Formula  Space group  Case  experiment  Theory  Remark  Result
O8 Si1 Sn1 Zn4  I-4, tetragonal  -  -  rigid-ion Morse (force field)  without LO-TO splitting  highest zone-center phonon frequency 846 cm-1
NbCr2Si6  C222  +1% biaxial strain in the (001) plane  -  DFT (PBEsol)  -  density of states within about 0.2 eV of the Fermi level 0.425 states/eV per atom; energy relative to the unstrained cell 3.168 meV/atom; mean in-plane stress, positive in tension 3.943 GPa
PbSi4Ge5  R3m  -  -  DFT (PBE)  -  density of states within about 0.2 eV of the Fermi level 0.125 states/eV per atom
strontium orthoplumbate (Sr$_{2}$PbO$_{4}$)  I4/mmm, tetragonal  at p = 4 GPa  Sr2PbO4 (Pbam) at ambient pressure: volume 15.47 Å³/atom (diffraction)  DFT (PBE)  doubtful  volume 16 Å³/atom
B20 manganese monosilicide  -  (001)-plane biaxial strain: -0.75%  unstrained MnSi (B20, P213): ordered moment 0.4 μB (for Mn, approximate, low-temperature helical phase)  r2SCAN meta-GGA  -  density of states within about 0.2 eV of the Fermi level 0.495 states/eV per atom; spin polarisation near the Fermi level 10.85 %; largest spin moment on one atom 1.994 μB
CdSnSeTe  R3m  -  -  PET-OMat-S (machine-learned potential)  -  lowest optical phonon at the zone centre (negative if imaginary) 55.72 cm⁻¹
Pt5 S4  P2$_{1}$/c, monoclinic  -  -  GFN1-xTB (tight binding)  -  volume 18 Å³/atom
Al2 As3 In4 P3  Pmm2, orthorhombic  (001)-plane biaxial strain: -3%, cell clamped out of plane  -  DFT (PBEsol)  -  mean distance to the nearest neighbour 2.446 Å; shortest distance from P to its first shell of neighbours 2.359 Å; longest distance from P to its first shell of neighbours 2.503 Å
Ge1 Si11  Pmm2, orthorhombic  +3% [010] uniaxial strain, lateral dimensions fixed  -  DFT-LDA  -  energy relative to the unstrained cell 9.919 meV/atom; uniaxial stress, positive in tension 5.182 GPa
Pb2GeSe3  P-3m1  -  -  DFT (PBEsol)  without LO-TO splitting  highest zone-center phonon frequency 165 cm-1
H2 K1 Na1 O2  Pm, monoclinic  -  -  GW (G0W0@PBE)  -  calculated band gap 5.7 eV
In1 N2 Sc1  C2/m, monoclinic  (001)-plane biaxial strain: -0.8%  -  PET-OMAD-S (machine-learned potential)  -  volume 12 Å³/atom
TiRuIrAl  P4mm  -  -  DFT (PBE)  -  volume 14 Å³/atom
CuInSe2  P-4m2  -  CuInSe2 (chalcopyrite, I-42d): density 5.77 g/cm³  r2SCAN meta-GGA  -  density 5.677 g/cm³; mean distance to the nearest neighbour 2.474 Å; lattice constant a 4.126 Å; lattice constant c 5.777 Å; shortest distance from Cu to another atom 2.425 Å
Co4AlGe  P-6m2  on the lattice of Co4InGe  -  DFT (PBE)  -  mean distance to the nearest neighbour 2.441 Å; mean distance from the Al site to its 11 nearest neighbours 2.608 Å
Br1 F1 Sr1  P4/nmm, tetragonal  keeping the SrFCl lattice  -  DFT (PBEsol)  without LO-TO splitting  highest zone-center phonon frequency 319 cm-1
Cl1 K2 P1 Rb2  R-3m, rhombohedral  -  -  PET-OMat-S (machine-learned potential)  -  bulk modulus 9 GPa
Al7 As2 N2 P3  Cm, monoclinic  at p = 6 GPa  -  DFT (PBEsol)  -  longest distance from Al to its first shell of neighbours 2.369 Å; change in volume -5.414 %
In  Im-3m  -  -  RPBE  -  density of states within about 0.2 eV of the Fermi level 0.485 states/eV per atom; mean Fermi velocity 14.25 10⁵ m/s
hexagonal close-packed titanium  -  -  -  DFT (PBEsol)  -  lowest optical phonon at the zone centre (negative if imaginary) 129.1 cm⁻¹
quartz-type boron phosphate  -  -  a = 4.46, c = 9.9 Å (diffraction), density 3.069 g/cm³ (quartz type, X-ray density)  DFT (PBEsol)  -  lattice constant a 4.493 Å; lattice constant c 9.972 Å; density 3.022 g/cm³; mean distance to the nearest neighbour 1.476 Å
Ba3 Hf1 Nb2 O9  P4/mmm, tetragonal  -  -  r²SCAN+rVV10  -  density of states within about 0.4 eV of the Fermi level 0.174 states/eV per atom
cubic SrTiO3  Pm-3m  -  band gap 3.2 eV (298 K)  r2SCAN meta-GGA  -  calculated band gap 2.2 eV
O6 Pb1 Sr1 Ti2  Pmm2, orthorhombic  (100)-plane biaxial strain: +2.4%, cell clamped out of plane  Pb0.5Sr0.5TiO3 (alloy): refractive index 2.27 (film, at 532 nm)  DFT (PBEsol)  -  lowest optical phonon at the zone centre (negative if imaginary) -56.78 cm⁻¹; mean electronic relative permittivity 6.381; long-wavelength refractive index (mean over directions) 2.526